Computed values

Crystal	Symmetry	System	Functional	Remark	Result	experimental value
NiPdGe₂	Pmn2₁, No. 31	under uniaxial strain of +2% in the [010] direction	PBE	-	longest Ni bond length in the first coordination shell 3.043 Å	-
AlInNSb	P3m1, No. 156	-	PBEsol	without LO-TO splitting	ω_max(Γ) 664 1/cm	-
Ga₂Ta₃	P4/mbm, No. 127	+2% (110) biaxial strain	r2SCAN	-	atomic volume 17 Å³ per atom	-
Zn₂CdSSe₂	P3m1, No. 156	pressurized to 1 GPa	PBEsol	doubtful	static dielectric constant ε0 10	-
SnLi₄SiP₄	Amm2, No. 38	-	LAK	-	electronic DOS in a window of about ±0.2 eV centered on the Fermi energy 0.184 states/eV per atom	-
SnGeSe2	R-3m	+3.6% shear strain between [11-20] and [1-100]	PBE	-	E_strain 3.749 meV per atom; shear stress σs 1.336 GPa	-
Ga₂MoMn	P2₁/m, No. 11	-	PBE	-	electronic DOS in a window of about ±0.2 eV centered on the Fermi energy 0.585 states/eV per atom; degree of spin polarisation around EF -7.31 %; max. atomic spin moment ms 2.528 μB	-
TiCrTaC	P-3m1, No. 164	pressurized to 15 GPa	LAK	-	electronic DOS in a window of about ±0.2 eV centered on the Fermi energy 0.814 states/eV per atom	-
WC-type NbN	-	pressurized to 3 GPa	r2SCAN	-	electronic DOS in a window of about ±0.2 eV centered on the Fermi energy 0.086 states/eV per atom	-
ZrSn3S8	R-3m	-1% uniaxial strain along [0001]	RPBE	-	harmonic average of the effective mass of holes over crystal directions 1.090 m0; E_strain 0.548 meV per atom; σ_uniaxial (tensile > 0) -0.692 GPa	-
GaAlAsBi	Pmm2, No. 25	under uniaxial strain of +2% in the [001] direction	PBEsol0	doubtful: the k-mesh, or the interpolation on it, may be too coarse	calculated band-gap energy 0.6 eV	-
Co	Fm-3m	at 10 GPa	r2SCAN	-	atomic volume 10 Å³ per atom	Co (Fm-3m) at ambient pressure: volume 11.13 Å³/atom (diffraction)
Ru11Pt	Pmm2	-	PBE	-	atomic volume 14 Å³ per atom	-
Cr₂Nb₂CN	P4mm, No. 99	-	PET-OMAD-S (machine-learned potential)	-	atomic volume 11 Å³ per atom	-
Si2GeO6	C2	-1% biaxial strain in the (001) plane	HSE06	-	calculated min. direct gap 6.673 eV	-
SrO	P4/nmm	-	LDA	-	atomic volume 15 Å³ per atom	SrO (Fm-3m): volume 14.99 Å³/atom (diffraction)